Simulation summary

crystal & symmetry & case & method & theoretical smallest direct gap [eV] & lab value \\
\hline
(110) zinc blende gallium arsenide surface & F$\bar{4}$3m, cubic & 12.2 Å slab & PBE0@PBE & 2.093 & bulk GaAs (zincblende, F-43m): band gap = 1.42 eV (297 K, earlier measurement quoted from literature) \\
yttrium orthoaluminate (YAlO$_3$) & R$\bar{3}$c, rhombohedral & - & HSE06@PBE & 7.011 & - \\